Compound  Space group  System  experimental value  Method  Remark  Volume [Å³ per atom]
MnVRh2  P4/mmm  4:4 superlattice  -  MACE-MPA-0 (machine-learned potential)  -  13.9
CsRbCd2SbBi  Pmm2  1 + 1 superlattice  -  PET-OMat-S (machine-learned potential)  -  38.2
Al2B2N3Sb  R3m  -  -  r²SCAN+rVV10  -  11.3
PbSnSe2  R3m  -  -  r²SCAN  -  29.8
Pt2CuAl3  Cmmm  -  -  PET-OMat-S (machine-learned potential)  -  14.3
Er2BiSe  R-3m  -  -  SevenNet-0 (machine-learned potential)  -  26.8
La2FeIrPd2Sb4  P21/m  2:2 superlattice  -  r²SCAN  -  21.8
A15 Mo3Ge  -  -  -  HSE06  -  14.8
InBiTeSe  P3m1  3:3 superlattice  -  HSE06  -  31.1
ordered PtPdNiAl0.5Ga0.5  Pmmm  2:2 superlattice  -  HISS  doubtful  13.8
Pb2CdSnSe4  P2/m  -  -  PBEsol  -  26.3
LaWFe  Imma  -  -  PBEsol  -  18.1
Sc4AuCuAgCd  R3m  1:1 superlattice  -  optPBE-vdW  -  19.9
SnSe2  I-42d  -  SnSe2 (P-3m1): volume 25.73 Å³/atom (diffraction)  PBEsol  -  30.1
Hf4PdCu  Cmmm  -  -  r²SCAN  -  18.9
ordered Ba0.5Sr0.5Se0.25S0.25Te0.5  Pm  2:2 superlattice  -  r²SCAN  -  36.6
MoCoNi2  P4/mmm  -  -  PET-OMat-S (machine-learned potential)  -  11.8
BiInAsP  P3m1  3:3 superlattice  -  PBEsol  -  23.3
AlSe  Fm-3m  -  -  MACE-MPA-0 (machine-learned potential)  -  20.3
Hg2Cd2S2TeSe  R3m  2 + 2 superlattice  -  r²SCAN  -  28.9
LaZr2Pd2  I4/mmm  -  -  PET-OMat-S (machine-learned potential)  -  23.8
Ta4WRu3  P4/mmm  -  -  PET-MAD-S 1.6 (machine-learned potential)  -  16.0
PtSeS  P3m1  -  -  rev-vdW-DF2  -  19.2
Os4Al  I4/m  -  -  optPBE-vdW  -  14.5
Pt2Al3  P-3m1  -  -  HSE06  -  15.9
ordered LaZr0.5Ti0.5Ge  P-4m2  -  -  PBEsol  -  23.4
CaO  -  -  volume 13.91 Å³/atom (diffraction)  AM05  -  13.7
BaSrOTe  P4/nmm  1 + 1 superlattice  -  PBEsol  -  28.7
Pd5Pt5Ru2  Pmmm  1:1 superlattice  -  r²SCAN  -  14.9
Cr3Mo3Ge2  R-3  2:2 superlattice  -  SevenNet-0 (machine-learned potential)  -  13.8
TaPdPtNi  P4/nmm  1 + 1 superlattice  -  BEEF-vdW  -  14.9
2H Cu3Al martensite  -  -  -  r²SCAN  -  12.0